compound	space group	system	functional	remark	result	measured
In2TaTi3	P4/mmm, No. 123	at 10 GPa	LAK	-	volume 18 Å³ per atom	-
Cd2Ni3W	P4/mmm, No. 123	-	TPSS	-	volume 14 Å³ per atom	-
Pt3P2	P-4m2, No. 115	-	DFT-HSE06	-	enthalpy of formation -0.4 eV atom⁻¹	-
In4P3N	Cm, No. 8	-	DFT-r2SCAN	without LO-TO splitting	maximum zone-center phonon frequency (no LO-TO splitting) 466 cm-1	-
AuScF4	P4/mmm, No. 123	-	DFT-PBEsol	doubtful	direction-averaged optical dielectric constant 3.793; zero-frequency electronic refractive index (directional average) 1.948	-
Zn5HgMg2Se8	P3m1, No. 156	-1.5% uniaxial strain parallel to [11-20]	DFT-r2SCAN	-	volume 24 Å³ per atom	-
Al2ZnPtSr	I4mm, No. 107	-	DFT-r2SCAN	-	calculated VBM–CBM gap 0.0 eV	-
Mo2TaTiO6	R3, No. 146	-	PBEsol+DMFT	-	maximum long-time d-shell magnetic moment in the paramagnetic phase 1.387 μB; maximum instantaneous local moment of a d shell 2.047 μB	-
ThOHI	R-3m, No. 166	-	DFT (LDA)	-	lowest zone-center optical phonon frequency (negative if imaginary) 51.02 cm-1	-
TlPF6 (thallium hexafluorophosphate)	R-3, No. 148	-	MS-B86bl	-	calculated VBM–CBM gap 6.7 eV	-
rocksalt cadmium sulfide	-	-	SCAN+rVV10	-	volume 20 Å³ per atom	CdS (F-43m): volume = 24.81 Å³/atom (diffraction)
Zn3Hg3Mg2Se8	P3m1, No. 156	-	DFT-HSE06	-	electron effective mass m* 0.10 mₑ	-